Compound  Space group  System  Method  Result  measured
V3RhGaTe8  R3m  -  SevenNet-0 (machine-learned potential)  formation energy -0.38 eV per atom  -
delafossite CuGaO2  R-3m  +2.25% shear, axes [1-100] and [0001]  evGW0@PBEsol  calculated band gap 2.32 eV  unstrained CuGaO2 (R-3m): band gap = 2.55 eV (powder, optical absorption)